Computed values

| Compound | Symmetry | System | Method | Remark | Result | experimental value |
|---|---|---|---|---|---|---|
| SeO2 | Pmc21 | - | TASK | - | onset energy of strong light absorption (abs. coeff. 10/μm) 5.120 eV; spectral reflectance at 589 nm 10.19 %; real refractive index (589 nm) 1.938; extinction coefficient at 589 nm 0.000; real refractive index (193 nm) 2.191; extinction coefficient at 193 nm 1.054 | SeO2 (P42/mbc): refractive index 1.76 (at 589 nm) |
| Ba2AgNiSb2 | P-6m2 | - | GAM | - | theoretical energy gap 0.0 eV | - |
| orthorhombic CoVGe | Pnma | biaxially strained by -1.6% in the (001) plane | r2SCAN | doubtful: the average over energy may be far from the value at the Fermi level itself, and can even change the other way | electronic DOS in a window of about ±0.4 eV centered on the Fermi energy 0.768 states/eV per atom | - |
| C6H7N3O3 | P21/c | +0.8% biaxial strain in the (001) plane | r2SCAN | doubtful | conduction-band effective mass 4.71 m₀ | - |
| hexagonal manganese(III) iodide | P6_3/mcm | ferromagnetic alignment | HSE06 | - | maximum spin magnetic moment on a single atom 4.245 μB | - |
| monoclinic Zr4Te5S3 | Cm | - | TM | - | theoretical energy gap 0.0 eV | - |
| monoclinic SnGeSSe | P2_1/m | biaxially strained by +1% in the (001) plane | rev-vdW-DF2 | - | total energy per atom referenced to zero strain 1.166 meV atom⁻¹; mean in-plane stress (negative in compression) 0.858 GPa | - |
| MnPd3Au4 | Immm | - | LDA | - | net magnetic moment μ 0.6 μB/atom | - |
| trigonal AlIn2As2Sb | P-3m1 | - | HSE06 | - | electronic DOS in a window of about ±0.2 eV centered on the Fermi energy 0.353 states/eV per atom | - |
| tetragonal FeTa7 | I4/mmm | - | vdW-DF2 | - | electronic DOS in a window of about ±0.2 eV centered on the Fermi energy 1.021 states/eV per atom | - |
| Sr3V2O8 | R-3m | -1.5% biaxial strain in the (0001) plane | r2SCAN-L | - | theoretical smallest direct gap 4.007 eV | unstrained Sr3V2O8 (R-3m): band gap 3.45 eV (powder, 295 K, UV-visible diffuse reflectance) |
| hcp Cu | P63/mmc | +1.5% biaxial strain in the (0001) plane | sX-LDA | - | electronic DOS in a window of about ±0.2 eV centered on the Fermi energy 0.225 states/eV per atom; mean carrier speed at the Fermi energy 14.60 10⁵ m/s | - |
| Ti3Au5 | P4/mmm | +0.75% shear strain between [001] and [100] | PBEsol+DMFT | - | long-time d-shell moment in the paramagnet (maximum over sites) 0.435 μB; highest instantaneous on-site magnetic moment of the d electrons 1.701 μB; mass enhancement factor 1.420 | - |
| Ba2Sr2Zn | I4/mmm | +0.75% uniaxial strain along [100] | PBEsol | - | volume 45 Å³ per atom | - |
| triclinic C18H4Cl4As4S4 | P-1 | external pressure of 1 GPa | rVV10 | - | volume 15 Å³ per atom | - |
| nickeline (nickel monoarsenide) | P6_3/mmc | biaxially strained by +1.5% in the (0001) plane | CHGNet 0.3.0 (machine-learned potential) | - | total energy per atom referenced to zero strain 3.000 meV atom⁻¹; mean in-plane stress (negative in compression) 1.937 GPa | - |